DFT results

Ni5Si3 (P-1) / r²SCAN / E_f: -0.5 eV/atom
Pb2K2O3 (I2_13) / vdW-DF-cx / E_f: -1.3 eV/atom
luzonite-type AlGa3As4 / an optimally tuned hybrid with spin-orbit coupling / theoretical band gap: 1.6 eV; vs experimental value: Ga0.75Al0.25As (alloy, F-43m): band gap = 1.81 eV (film, 300 K, direct, reflectivity)
SbTe3 (P-3m1) / r2SCAN+rVV10 / theoretical band gap: 0.0 eV
ZrTh2N3 (P-3m1) / r²SCAN / total magnetic moment per atom: 0.0 μB per atom
Cu7Se4 (P-1) / r²SCAN / E_f: -0.1 eV/atom
Sn2CaBa (Pmmn) / r²SCAN / K_0: 33 GPa
MgCu2Cs2I6 (P2_1/m) / r2SCAN+rVV10 / density: 4.83 g cm⁻³ / energy relative to the most stable decomposition products: 14 meV per atom / atomisation energy per atom: 2.91 eV/atom
Ce3La6N10 (Cm) / r²SCAN / atomic volume: 18 A^3/atom
Pt5TiSi (Cm) / r²SCAN / density: 16.34 g cm⁻³ / energy relative to the most stable decomposition products: 207 meV per atom / atomisation energy per atom: 6.09 eV/atom / DOS(E_F): 0.42 per eV per atom
Ta4SrO11 (P6_322), treated as non-magnetic / r²SCAN / shear modulus G: 36.6 GPa / tensile modulus: 103 GPa
Pt2Ni4W2V (Immm) / r²SCAN / K_0: 273 GPa
ThBeN2 (P2_1/m) / SCAN / E_f: -1.6 eV/atom
YBiW2O9 (C2/c) / HSE06 / theoretical minimum vertical gap between the valence and conduction bands: 5.25 eV / theoretical electronic band gap E_g with SOC included: 4.85 eV
Te2Se (P-3m1) / rev-vdW-DF2 / atomic volume: 29 A^3/atom
Li2PO2N (Cmc21) / HSE06 / theoretical band gap: 7.6 eV
Mg6Ca2BaN6 (P-31m) / r²SCAN / total magnetic moment per atom: 0.0 μB per atom
TiAlBiCaO6 (R3) / r²SCAN / atomic volume: 11 A^3/atom
Al17P18H3 (R3m) / HSE06 / theoretical minimum vertical gap between the valence and conduction bands: 2.77 eV
Hf3N4 (C2/c) / r²SCAN / atomic volume: 13 A^3/atom; vs experimental value: Hf3N4 (I-43d): volume = 10.75 Å³/atom (diffraction)
ZnPdBa2 (R3m) / r2SCAN+rVV10 / density: 5.00 g cm⁻³ / atomisation energy per atom: 3.07 eV/atom
Hf2RuTl2 (I4/mmm) / r²SCAN / atomic volume: 22 A^3/atom
ScSmS3 (Pnma) / r²SCAN / E_f: -2.3 eV/atom
half-Heusler PtYSb / HSE06 / theoretical minimum vertical gap between the valence and conduction bands: 0.89 eV; vs experimental value: band gap = 0.16 eV (high-temperature resistivity)
Pt2Sb3Te (Pm), interstitial H (H_i) / r2SCAN+rVV10 / binding energy of a single interstitial H atom: -0.95 eV / V(host + one H atom) − V(host): 8.4 Å3 / H-induced change in net cell magnetic moment (one atom added): 0.00 μB
NiGa2 (Im-3m) / r²SCAN / atomic volume: 14 A^3/atom
Ti2CrMgN4 (I-4m2) / r²SCAN / atomic volume: 9 A^3/atom
InCd6Hg4AgTe6Se6 (P1), treated as non-magnetic / r2SCAN+rVV10 / E_f: -0.4 eV/atom
Sm2Zr2O5S2 (I4/mmm), N on O's site / r2SCAN, against HSE06's band edges (remark: 4f levels left out) / position of the defect's donor level below E_CBM: 2.93 eV / E_A − E_V of the dopant: 0.44 eV / deepest defect level measured from the nearest band edge: 0.44 eV
VLaO4 (P2_1/c) / HSE06 / total magnetic moment per atom: 0.0 μB per atom
MoC (I4/m), treated as non-magnetic / r²SCAN / theoretical band gap: 0.0 eV; vs experimental value: MoC (NaCl type, Fm-3m): band gap = 0 eV (a metal, no gap)
Co3FeCe4Si4 (P-42m) / r²SCAN / shear modulus G: 44 GPa / tensile modulus: 110 GPa